Computed values

| compound | space group | case | theory | result | experiment |
|---|---|---|---|---|---|
| CaSiN₂ | #122 | - | DFT-PBE | mean atomic volume 12.2 Å3/atom | CaSiN2 (Pbca): volume 12.11 Å³/atom (150 K, diffraction) |
| FrCuF₃ | #15 | - | hybrid DFT (HSE06) | largest site-resolved magnetic moment 0.80 μ_B; magnetic polarization J 0.12 T; magnetic energy difference ΔE = E_other − EFM (lowest-energy other order) 0.0 meV per magnetic atom | - |
| HgO | #148 | - | r²SCAN+rVV10 | formation energy -0.32 eV per atom | HgO (montroydite, Pnma): formation enthalpy -21.7 kcal/mol (red form) |
| Ba₂SbTe | #11 | without spin polarization | DFT (r2SCAN) | formation energy -1.64 eV per atom | - |